Computed values

1. Zn₃Ni₂CoZr₃ in P6̄2m, hexagonal: PET-OMat-S (machine-learned potential) volume 15.6 A^3/atom
2. BiNaSe₂ in R3m, rhombohedral: WC hole effective mass (harmonic mean over directions) 0.728 m_0
3. ferroelectric NbLiO₃, +2.4% axial strain in the [0001] direction: r2SCAN strain-induced change in total energy 3.843 meV/atom, uniaxial stress σ (positive in tension) 4.856 GPa
4. V₂ZnO₆ in C2, monoclinic, (100)-plane biaxial strain: +1.5%: PBEsol (remark: without LO-TO splitting) highest-frequency Γ mode without LO–TO splitting 992 cm^-1 [expt.: unstrained V2ZnO6 (C2/m): highest zone-centre phonon 914 cm⁻¹ (powder, Raman)]
5. Mo3N in P6322: HSE06 volume 12.9 A^3/atom
6. Ca2N2S in C2/c, +1.6% uniaxial strain along [010], other dimensions held: SevenNet-l3i5 (machine-learned potential) (remark: without LO-TO splitting) highest-frequency Γ mode without LO–TO splitting 1664 cm^-1
7. Sn₂BaN₂ in R3̄m, rhombohedral: vdW-DF2 (remark: doubtful: it relaxed to a cell whose proportions differ from the given one's by over 8%) average electron effective mass 0.13 m_0
8. VZrBr₆ in P3̄1m, trigonal, at 4.5 GPa: HSE06+D3(BJ) volume 24.5 A^3/atom
9. SnZnO₃ in Pnma, orthorhombic: B3LYP theoretical electronic band gap 3.44 eV [expt.: SnZnO3 (phase not stated): band gap 3.5 eV (1e+20 carriers per cm³)]
10. CoIrRuNb in Pmmm, orthorhombic: HISS volume 13.4 A^3/atom
11. Al₃Ga₃TeSe₂S₃ in P31m, trigonal: MACE-MPA-0+D3(BJ) (machine-learned potential) G_VRH 12.95 GPa, VRH Young's modulus 32.19 GPa, frequency of the highest optical mode at Γ in the computed cell 401.3 cm^-1, alloy formation enthalpy from the P3m1 parent compounds GaAlTeS and GaAlSeS -0.827 meV/atom, Poisson's ratio (Voigt–Reuss–Hill average) 0.243
12. AgAuCuLa in R3m, rhombohedral: SevenNet-l3i5 (machine-learned potential) (remark: without LO-TO splitting) highest-frequency Γ mode without LO–TO splitting 144 cm^-1
13. Ti3Au in P4/mmm: WC (remark: doubtful: it includes the strain energy of another functional's geometry) heat of formation -0.25 eV/atom
14. CsRbAlGaS4 in C2: PET-OMAD-S (machine-learned potential) bulk modulus K 15 GPa
15. Pt₂Na₂P₂S₇O in Cm, monoclinic: PBEsol low-frequency dielectric constant 9.6
16. GeBi2Te4 in R-3m: LDA lowest Γ-point phonon frequency excluding acoustic modes (imaginary reported as negative) 34.98 cm^-1
17. Al in Pm3̄n, cubic: PBEsol density of states within about 0.2 eV of the Fermi energy 0.393 states/eV per atom
18. Zn₂Cd₄SeS₃Te₂ in C2, monoclinic: PET-OMAD-S+D3(BJ) (machine-learned potential) bulk modulus K 60 GPa
19. TiNi4Cu in F-43m: r2SCAN (remark: doubtful) density of states within about 0.2 eV of the Fermi energy 0.578 states/eV per atom
20. L12 Ni₃Mn in Pm3̄m, cubic: HSE12s (remark: without LO-TO splitting) highest-frequency Γ mode without LO–TO splitting 282 cm^-1
21. CsCN in Pmmn, orthorhombic: PBEsol theoretical electronic band gap 4.75 eV
22. VSrNO₂ in Ima2, orthorhombic: r2SCAN heat of formation -2.38 eV/atom
23. SrSbBiO6 in P312: PBEsol+D4 theoretical direct band gap 2.045 eV
24. Mo₂W₃Ta₂ in R3̄m, rhombohedral: r2SCAN heat of formation -0.13 eV/atom